First-principles data

ZrPbO$_3$ in P4mm was studied in PBE, where its volume equals 15.0 Å³ per atom. In experiments on ZrPbO3 (Pbam), the volume is 14.25 Å³/atom (300 K, diffraction).

tetragonal Ti2CaBaO6 in P4mm (+3% equibiaxial strain in (001)) was studied in PBE, where its relative change in the (001) interplanar spacing equals -7.765 %.

BaCaNb2O6 in P4/mmm (at 10 GPa) was studied in LDA, where its near-Fermi-level density of states (DOS, window half-width ≈ 0.2 eV) equals 0.236 states/eV per atom.

Within PBEsol, Zr$_2$GeSiO$_8$ in I$\bar{4}$ (uniaxial strain ε = -1.2% along [001]) is found to have a calculated energy band gap of 4.09 eV.